r2SCAN run on NbP [I4₁md, No. 109] finished: bulk modulus B = 195 GPa [lab value: bulk modulus = 207 GPa (synchrotron XRD in a diamond anvil cell)]